Within rev-vdW-DF2, monoclinic BiSb<sub>3</sub>Te<sub>6</sub> (space group Pm) (remark: doubtful: the gap is so narrow that the bands may be crossed or inverted) is found to have a computed band gap of 0.13 eV. When BiSb3Te6 (alloy, R-3m) is measured, the band gap is 0.17 eV (FTIR absorption edge).
Neutral antisite tin on the germanium sublattice in tetragonal Sn<sub>3</sub>GeSi<sub>2</sub> (space group I-4m2) (30-atom cell, from the pure elements) was studied in DFT (LDA) (remark: doubtful: it includes the strain energy of another functional's geometry), where its formation energy equals -0.11 eV.
Within DFT-HSE06, orthorhombic LuPd<sub>2</sub>Si (space group Pnma) (remark: doubtful: it includes the strain energy of another functional's geometry) is found to have a heat of formation of -1.13 eV/atom.
Within PBEsol+DMFT, rhombohedral Hf<sub>3</sub>TiTe<sub>8</sub> (space group R-3m) is found to have a computed band gap of 0.00 eV.
rhombohedral Ga<sub>2</sub>Al<sub>2</sub>BAs<sub>5</sub> (space group R3m) was studied in PET-OMat-S (machine-learned potential), where its lowest q = 0 optical phonon frequency ν<sub>opt</sub> (minus sign if imaginary) equals 44.65 cm-1.
Within DFT-PBEsol, tetragonal LaPdCuSn<sub>2</sub> (space group P4/nmm) is found to have an electronic DOS in a window of about ±0.2 eV centered on the Fermi energy of 0.428 states/eV per atom.
Within DFT-r2SCAN, Hg substituting for Cd in Rb2CdZnF6 (space group Fm-3m) (1 in 4) is found to have a strong optical absorption onset E<sub>onset</sub> at 10 μm⁻¹ of 5.171 eV, a 589 nm reflectivity of 4.701 %, an index of refraction at 589 nm of 1.554, an optical constant k at λ = 589 nm of 0.000, an index of refraction at 193 nm of 1.726 and an optical constant k at λ = 193 nm of 0.114.
cubic Rh<sub>2</sub>NiAl(110) (space group Fm-3m) (8.3 Å film) was studied in HISS, where its electron work function equals 4.70 eV.
A manganese-on-aluminum substitution in L12 trinickel aluminide (1 in 8) was studied in DFT-HSE06, where its electronic DOS in a window of about ±0.4 eV centered on the Fermi energy equals 0.229 states/eV per atom, its spin polarization near the Fermi level equals 3.22 %, its net μ<sub>spin</sub> per cell equals 14.47 μ_B and its largest local magnetic moment (spin contribution) equals 4.020 μ_B.
Within DFT-PBEsol, tetragonal ZrCo<sub>4</sub>P<sub>2</sub> (space group P4<sub>2</sub>/mnm) is found to have a unit-cell edge length a of 6.815 Å and a cell parameter along the c axis of 3.492 Å.
Neutral antisite silver on the tellurium sublattice (next to 4 Ag and 2 Sb) in monoclinic Ag<sub>3</sub>SbTe<sub>4</sub> (space group C2/m) (24-atom cell, from the pure elements) was studied in DFT-PBEsol, where its formation energy equals 0.84 eV.
Within BEEF-vdW, orthorhombic LaCo<sub>2</sub>Ga<sub>5</sub>(100) (space group Immm) (6.0 Å film) is found to have an electronic DOS in a window of about ±0.2 eV centered on the Fermi energy of 0.861 states/eV per atom.